Simulation summary

[revTPSS] AgMgSb in No. 216: DOS within ~0.2 eV of E_F = 0.162 states/eV per atom, avg. Fermi velocity v_F = 7.119 10⁵ m/s
[DFT (PBEsol)] TiP-type ZrAs, +3.6% (0001) biaxial strain, out-of-plane dimension fixed: DOS within ~0.2 eV of E_F = 0.357 states/eV per atom, strain energy = 40.85 meV per atom, average in-plane stress (σ_xx + σ_yy)/2 (tensile > 0) = 8.438 GPa
[r2SCAN meta-GGA] MoVC in No. 156: DOS within ~0.2 eV of E_F = 0.471 states/eV per atom, avg. Fermi velocity v_F = 4.852 10⁵ m/s, Hill shear modulus = 152.4 GPa, E_VRH = 382.4 GPa, stiffness matrix element C11 = 511.6 GPa, stiffness matrix element C12 = 120.4 GPa
[SCAN] cubic NbC: DOS within ~0.2 eV of E_F = 0.351 states/eV per atom, avg. Fermi velocity v_F = 8.528 10⁵ m/s
[vdW-DF-cx] Cu3Ni in No. 221: DOS within ~0.2 eV of E_F = 0.538 states/eV per atom
[LAK] C49 TiSi2 in Cmcm: DOS within ~0.2 eV of E_F = 0.236 states/eV per atom
[DFT (PBEsol)] Sn2CuAg in No. 164: DOS within ~0.2 eV of E_F = 0.341 states/eV per atom, avg. Fermi velocity v_F = 10.64 10⁵ m/s, Hill shear modulus = 29.97 GPa, E_VRH = 80.09 GPa, stiffness matrix element C11 = 114.9 GPa, stiffness matrix element C12 = 72.24 GPa
[DFT (PBEsol)] hcp Mg: DOS within ~0.2 eV of E_F = 0.409 states/eV per atom, direction-averaged Drude plasma frequency = 7.706 eV, unscreened plasma energy in the basal plane = 7.555 eV, c-axis Drude plasma frequency = 8.000 eV, (ρλ)_avg over directions = 9.481 10⁻¹⁶ Ω m², in-plane ρλ product = 9.732 10⁻¹⁶ Ω m²
[r2SCAN meta-GGA] MoCu in P4/mmm: DOS within ~0.2 eV of E_F = 0.656 states/eV per atom, avg. Fermi velocity v_F = 5.774 10⁵ m/s, direction-averaged Drude plasma frequency = 7.639 eV, unscreened plasma energy in the basal plane = 8.758 eV, c-axis Drude plasma frequency = 4.652 eV, (ρλ)_avg over directions = 6.178 10⁻¹⁶ Ω m²
[PW91] hcp Sc, 3 GPa: DOS within ~0.2 eV of E_F = 1.906 states/eV per atom, avg. Fermi velocity v_F = 2.388 10⁵ m/s
[vdW-DF-cx] HfSi2 in No. 63, cell parameters taken from TiSi2: DOS within ~0.2 eV of E_F = 0.181 states/eV per atom
[LDA (VWN)] TiKS2 in No. 164: DOS within ~0.2 eV of E_F = 0.663 states/eV per atom, avg. Fermi velocity v_F = 2.842 10⁵ m/s
[SCAN] Pd2SrGe2 in No. 139, cell parameters taken from CaPd2Ge2: DOS within ~0.2 eV of E_F = 0.517 states/eV per atom
[DFT-LDA] Li in Im-3m, +1.6% biaxial strain in the (001) plane: DOS within ~0.2 eV of E_F = 0.476 states/eV per atom, avg. Fermi velocity v_F = 8.208 10⁵ m/s, direction-averaged Drude plasma frequency = 6.849 eV, unscreened plasma energy in the basal plane = 6.822 eV, c-axis Drude plasma frequency = 6.904 eV, (ρλ)_avg over directions = 8.944 10⁻¹⁶ Ω m²; vs experimental value: unstrained Li (Im-3m): plasma energy 6.4 eV (Drude fit to optical data), plasma energy 6.4 eV (by fitting optical data)
[DFT (PBEsol)] SiTiC in No. 65: DOS within ~0.2 eV of E_F = 0.527 states/eV per atom, Hill shear modulus = 38.72 GPa, E_VRH = 108.4 GPa, direction-averaged Drude plasma frequency = 5.121 eV, (ρλ)_avg over directions = 9.116 10⁻¹⁶ Ω m², ν_H = 0.400
[DFT-LDA] Mo: DOS within ~0.2 eV of E_F = 0.622 states/eV per atom, avg. Fermi velocity v_F = 8.180 10⁵ m/s